Simulation summary

- Pd8Zn2Bi (C2/m): GGA-PBEsol theoretical energy gap 0.0 eV
- ordered Mg1.5Hg0.5Ag (P4/mmm, tetragonal): HSE theoretical energy gap 0.0 eV
- L12 Fe3Ga, +2% strain applied along the [110] axis: GGA-PBEsol atomic volume 12 Å³/atom; vs measured: unstrained Fe3Ga (Pm-3m): volume 12.45 Å³/atom (diffraction)
- Ru6PtNi2 (P-3m1, trigonal), under an applied pressure of 1.5 GPa: GGA-PBEsol average DOS within approximately ±0.2 eV of the Fermi level 1.258 states/eV per atom
- Co4IrAl5 (P4/mmm, tetragonal): GGA-PBEsol (remark: doubtful) average DOS within approximately ±0.2 eV of the Fermi level 0.441 states/eV per atom, max. atomic spin moment ms 0.101 Bohr magnetons
- C6H4ClNO (P21), -1% biaxial strain in the (100) plane: HSE06+D3(BJ) theoretical min. direct gap 2.106 eV
- chalcopyrite CuGaS2, -3% axial strain along [110] at fixed cross-section: SCAN0 theoretical energy gap 3.2 eV; vs measured: unstrained CuGaS2 (chalcopyrite, I-42d): band gap 2.4 eV
- Hf3SnC2 (P63/mmc): GGA-PBEsol average DOS within approximately ±0.4 eV of the Fermi level 0.245 states/eV per atom
- GaBN2 (Aem2, orthorhombic), under an applied pressure of 2 GPa: LDA directionally averaged hole effective mass (harmonic mean) 1.106 m_0
- 8H-SiC, +5.4% [11-20]/[1-100] shear strain: TM photon energy at which the absorption coefficient reaches 10 μm⁻¹ 4.502 eV, reflectance at 589 nm 22.65 %, n at 589 nm 2.816, 589 nm extinction coefficient 0.000, n at 193 nm 3.873, 193 nm extinction coefficient 1.974; vs measured: unstrained SiC (4H, P63mc): refractive index 2.64 (at 600 nm)
- Lu3Sc3P2As3Sb (Cm, monoclinic): GGA-PBEsol atomic volume 21 Å³/atom
- Sr2CoSbO6 (I4/m, tetragonal): LDA (remark: not the ground state; doubtful: it includes the strain energy of another functional's geometry) E_f -2.3 eV per atom
- ScSiO (R-3m, rhombohedral): RPA@r2SCAN E_f -2.2 eV per atom
- MnFe3P4 (Pmm2, orthorhombic): PET-OMat-S (machine-learned potential) wavenumber of the lowest-lying optical phonon at the Brillouin zone centre (negative if imaginary) -131.3 1/cm
- Sc4TiAsTe2 (P2/m, monoclinic): GGA-PBEsol (remark: not the ground state) E_f -0.7 eV per atom
- Ca2PtAu (Amm2, orthorhombic), -1.2% strain applied along the [100] axis: r²SCAN (remark: without LO-TO splitting) top zone-centre optical mode 206 1/cm
- UIr2Ge2 (I4/mmm, tetragonal), (001) biaxial strain, ε = +3%: CHGNet 0.3.0 (machine-learned potential) (remark: not the ground state) atomic volume 18 Å³/atom
- Ag3Ni3Al (R3m, rhombohedral): GGA-PBEsol ρ_calc 9.178 g/cc, ⟨dNN⟩ 2.563 angstrom, a-axis length 2.729 angstrom, cell length c 44.32 angstrom, mean Ni-site bond distance (CN = 12) 2.661 angstrom
- ordered RbCd0.5Zn0.5F3 (Fm-3m, cubic): HLE16 (remark: doubtful) directionally averaged hole effective mass (harmonic mean) 1.410 m_0
- Ta2ZnC (R-3m): r2SCAN+SOC E_f -0.4 eV per atom
- Ti2MnIr2PdIn2 (P-4m2), on the lattice of Ti2MnIr2PdAl2: r²SCAN ⟨dNN⟩ 2.599 angstrom, mean In-site bond distance (CN = 14) 2.798 angstrom
- ZnTe (I4/m): GGA-PBEsol atomic volume 33 Å³/atom; vs measured: ZnTe (F-43m): volume 28.22 Å³/atom (diffraction)
- Ti2NiLi5 (I4/mmm, tetragonal): r2SCAN-L average DOS within approximately ±0.2 eV of the Fermi level 0.771 states/eV per atom
- Al7PAs2Sb4 (R3m, rhombohedral): GGA-PBEsol electron effective mass 0.13 m_0